r2SCAN gives ScTlS₂ [P6₃/mmc, No. 194] a volume of 23.2 Å³/atom.
r2SCAN predicts that MgLaSrSbO₆ [Pc, No. 7] has a volume of 12.7 Å³/atom.
r2SCANh gives rock-salt magnesium sulfide a volume of 17.6 Å³/atom. In experiments on it, the volume is 17.61 Å³/atom (diffraction).
r2SCAN gives Pt₃Rh [I4/mmm, No. 139] a volume of 15.0 Å³/atom.
r2SCAN+U predicts that Mn5V4O12 [C2/c] has a volume of 11.3 Å³/atom.
r2SCAN+rVV10 gives Os₂Bi₅O₁₂ [C2/m, No. 12] a volume of 14.4 Å³/atom.
r2SCAN predicts that Ir₂Mg₅La [Immm, No. 71] has a volume of 21.2 Å³/atom.
r2SCAN+rVV10 predicts that NbAlO₃ [R3̄, No. 148] has a volume of 10.1 Å³/atom.
r2SCAN+U predicts that Fe₄Sm₃LaO₁₂ [Pm, No. 6] has a volume of 11.8 Å³/atom.
r2SCAN gives Bi₃Ba₄LiO₁₁ [Amm2, No. 38] a volume of 17.1 Å³/atom.
r2SCAN+rVV10 gives Ba2Sr5B4S13 [C2/c] a volume of 23.4 Å³/atom.
r2SCAN+rVV10 predicts that CuHf₅Sb₃ [P6₃/mcm, No. 193] has a volume of 19.8 Å³/atom.
r2SCAN predicts that LaCuSe2 [P21/c] has a volume of 23.4 Å³/atom. Measurements on LaCuSe2 (P21/c) find a volume of 23.06 Å³/atom (diffraction).
r2SCAN gives FeAl6 [Cmcm] a volume of 14.7 Å³/atom.
r2SCAN+rVV10 predicts that CuAu-ordered copper indium sulfide has a volume of 20.9 Å³/atom. When CuInS2 (I-42d) is measured, the volume is 21.04 Å³/atom (diffraction).
r2SCAN predicts that Cr₃TiGe₂C₂ [P3m1, No. 156] has a volume of 12.3 Å³/atom.
r2SCAN gives thenardite-type cadmium orthosilicate a volume of 12.5 Å³/atom.
r2SCAN+rVV10 predicts that V₄SiSe₄S₄ [F4̄3m, No. 216] (NSP calculation) has a volume of 17.6 Å³/atom.
r2SCAN predicts that Hf₄CO [P2₁/c, No. 14] has a volume of 15.7 Å³/atom.
r2SCAN predicts that AuBi₂NdO₄ [P4/mmm, No. 123] has a volume of 17.6 Å³/atom.
HSE06 predicts that InGaO2 [R-3m] has a volume of 12.6 Å³/atom.
HSE06 predicts that FeZn₂SbO₆ [R3, No. 146] has a volume of 10.6 Å³/atom.
PBEsol predicts that Ti₈C₂N₃ [C2/m, No. 12] has a volume of 11.6 Å³/atom.
r2SCAN+rVV10 predicts that W₈Ta [I4/mmm, No. 139] has a volume of 16.0 Å³/atom.